First-principles data

When ZnHgSeTe (space group P3m1) (+1.5% isotropic strain within the (001) plane) is calculated with r²SCAN, the relative change in the (001) interplanar spacing is -0.973 %.
We ran PBEsol on Hg3BeSe2Te2 (space group Pmm2) and found that its volume is 28.1 Å³/atom.
When fluorosulfuryl azide (N3SO2F) (space group Cc) (1.5 GPa) is calculated with HSE06+D3(BJ), the lowest Γ-point phonon frequency excluding acoustic modes (imaginary reported as negative) is 55.83 cm^-1.
We ran PBEsol on CuGeF6 (space group P-1) (remark: without LO-TO splitting) and found that its highest Γ-point phonon frequency is 638 cm^-1.
When SrMg2Zr3N6 (space group C2/m) is calculated with PBEsol, the directionally averaged hole effective mass (harmonic mean) is 0.435 m_e, the Voigt–Reuss–Hill shear modulus is 112.5 GPa, the VRH-averaged elastic modulus E is 277.5 GPa, the Γ-point frequency of the computational cell's topmost phonon branch is 631.6 cm^-1, the SrZrN2–MgZrN2 mixing energy (R-3m endmembers as reference) is 84.06 meV atom⁻¹ and the Poisson's ratio (Hill) is 0.234.
We ran PBEsol on Au2GeS3 (space group Cc) and found that its calculated direct band gap is 0.326 eV.
We ran PBEsol+DMFT on Mo3SnS7Te (space group P3m1) and found that its maximum PM-phase persistent d-shell moment is 0.085 μB, its max. d-shell μ_inst is 1.760 μB and its quasiparticle mass enhancement is 1.025.
Measurements on unstrained MnSi (P213) find a highest zone-centre phonon of 452 cm⁻¹ (single crystal, 17 K, Raman scattering). When FeSi-type manganese monosilicide (+1.5% isotropic strain within the (001) plane) is calculated with PET-OMat-S (machine-learned potential) (remark: without LO-TO splitting), the highest Γ-point phonon frequency is 445 cm^-1.
When ZrNbGe2Sb2 (space group P4mm) is calculated with r²SCAN, the volume is 20.1 Å³/atom.
We ran PBEsol on B2PSb (space group R3m) (4 GPa) (remark: without LO-TO splitting) and found that its highest Γ-point phonon frequency is 793 cm^-1.
We ran PBEsol on RuAg4 (space group R-3m) and found that its volume is 15.9 Å³/atom.
When YAl2GaN4 (space group Pm) is calculated with PBEsol, the directionally averaged hole effective mass (harmonic mean) is 2.284 m_e, the Voigt–Reuss–Hill shear modulus is 64.01 GPa, the VRH-averaged elastic modulus E is 169.9 GPa, the Poisson's ratio (Hill) is 0.327 and the polycrystalline longitudinal sound velocity is 7.434 km/s.
We ran SCAN+rVV10 on In2SnCl2Br2 (space group C2/m) and found that its formation energy is -0.95 eV per atom.
We ran TM on AuCu4Pd (space group F-43m) and found that its DOS near E_F (about ±0.2 eV) is 0.438 states/eV per atom.
We ran PBEsol on ordered InSb0.75As0.25 (space group Pm-3m) and found that its crystallographic density D_x is 7.093 g/cc, its mean NN distance is 2.975 Å, its a-axis length is 5.949 Å, its mean separation ⟨d⟩ between arsenic and its 6 closest neighbors is 2.975 Å and its mean separation ⟨d⟩ between antimony and its 6 closest neighbors is 2.975 Å.
When Sr2LaFe2RuO9 (space group P-3m1) is calculated with r2SCAN+rVV10 (remark: doubtful: it includes the strain energy of another functional's geometry), the Sr2LaFe3O9–Sr2LaRu3O9 mixing energy (P-3m1 endmembers as reference) is -26.26 meV atom⁻¹.
In the lab, AgInSnSe4 (tetragonal) shows a band gap of 0.94 eV. When AgInSnSe4 (space group I-4) is calculated with optB88-vdW, the calculated energy band gap is 0.74 eV.
We ran HSE12s on Ba2CaScSb2 (space group P-4m2) and found that its volume is 35.2 Å³/atom.
We ran HSE03 on Mg4CuGa (space group I422) (+3% biaxial strain in the (100) plane, other dimensions held) and found that its calculated energy band gap is 0.00 eV.
We ran HSE06 on BaMgRh2N2 (space group P4/mmm) (on the lattice of CaMgRh2N2) (remark: without LO-TO splitting) and found that its highest Γ-point phonon frequency is 843 cm^-1.
We ran HSE06+D3(BJ) on TiVBr6 (space group P-31m) (remark: doubtful) and found that its directionally averaged hole effective mass (harmonic mean) is 1.369 m_e.
We ran MVS on ZnHfN2 (space group P3m1) and found that its calculated energy band gap is 2.90 eV.
When PdRhIn2 (space group Fm-3m) is calculated with BEEF-vdW, the elastic constant C44 is 58.40 GPa and the Poisson's ratio (Hill) is 0.394.
When SrCd2Ge2 (space group I4/mmm) is calculated with LDA, the calculated energy band gap is 0.00 eV.
We ran PBEsol on LuMgPO (space group R-3m) and found that its average electron effective mass is 0.34 m_e.
We ran PBEsol on Cs2Ag2HfSe3S (space group P1) and found that its total (electronic + ionic) dielectric constant is 9.0.
We ran r2SCAN+D3(BJ)-ATM on Bi3SbSe2Te4 (space group R3m) and found that its directionally averaged hole effective mass (harmonic mean) is 0.285 m_e.
When Ba2Cu2STe2 (space group C2/m) is calculated with r²SCAN, the directionally averaged hole effective mass (harmonic mean) is 0.625 m_e and the Γ-point frequency of the computational cell's topmost phonon branch is 253.1 cm^-1.
As measured, Ga2Te3 (F-43m) has a formation enthalpy of -199 kJ/mol (298 K, calorimetry). We ran r2SCAN+D3(BJ) on gallium(III) telluride (Ga2Te3) (space group C2/m) and found that its formation energy is -0.28 eV per atom.
When RuPt2Ag (space group P4/mmm) is calculated with PET-OMAD-S (machine-learned potential) (remark: without LO-TO splitting), the highest Γ-point phonon frequency is 225 cm^-1.
When TiTa4 (space group R-3m) (ε_biax = -3.6% in the (0001) plane, all other strains zero) is calculated with r2SCAN+SOC, the DOS near E_F (about ±0.2 eV) is 1.405 states/eV per atom, the E(ε) − E(0) is 63.36 meV atom⁻¹ and the direction-averaged in-plane stress σ_ip (positive for tension) is -17.21 GPa.
Experiment gives ZrGe (Pnma) a resistivity of 61.8 μΩ cm (298 K). When zirconium monogermanide (ZrGe) (space group Pnma) is calculated with r²SCAN, the intrinsic resistivity at 300 K is 26.8 μΩ-cm.